Computed values

crystal & space group & system & theory & volume [Å³/atom] & expt. \\
\hline
In4TeSeS2 & R3m, No. 160 & - & SevenNet-0+D3(BJ) (machine-learned potential) & 28.6 & - \\
LaYO3 & P3m1 & at 10 GPa & PBE & 14.2 & - \\
Ba2ZrTiO6 & Amm2 & -2% biaxial strain in the (100) plane & PET-MAD-S 1.6+D3(BJ) (machine-learned potential) & 13.5 & - \\
Y3TlZnP4 & P-43m, No. 215 & ε_biax = +1.6% in the (001) plane & PET-OMAD-S (machine-learned potential) & 29.4 & - \\
anatase titanium dioxide & - & +1% strain applied along the [110] axis & PET-OMat-S+D3(BJ) (machine-learned potential) & 11.5 & unstrained TiO2 (I41/amd): volume = 11.17 Å³/atom (diffraction) \\
smithsonite (zinc carbonate) & - & - & PBE & 9.8 & volume = 9.39 Å³/atom (diffraction) \\
GeSiO4 & I-4, No. 82 & +1% strain applied along the [001] axis & PET-OMat-S (machine-learned potential) & 16.0 & - \\
silicon carbide (SiC) & R-3m, No. 166 & - & LDA & 10.7 & SiC (R3m): volume = 10.33 Å³/atom (diffraction) \\
Cs2CdPbBr6 & P4/mmm, No. 123 & ε_biax = +1.5% in the (100) plane & LDA & 36.0 & - \\
Hf2SnGeO8 & Cmmm, No. 65 & ε_biax = +0.75% in the (010) plane & r2SCAN & 11.7 & - \\
MnFePdCo & P4mm & - & PET-OMat-S (machine-learned potential) & 13.3 & - \\
TiZr3O8 & I4/mmm, No. 139 & at a pressure of 6 GPa & r2SCAN & 10.3 & - \\
gallium antimonide (GaSb) & R-3m, No. 166 & at a pressure of 2 GPa & r2SCAN & 22.9 & - \\
Sr3Mn2O6 & R-3c, No. 167 & - & PBE+U & 13.8 & - \\
In4AlGa3P6As2 & Pm, No. 6 & ε_biax = -1.6% in the (001) plane & SevenNet-l3i5 (machine-learned potential) & 23.8 & - \\
PdPt2Ni9 & P4/mmm, No. 123 & - & EAM (force field) & 11.6 & - \\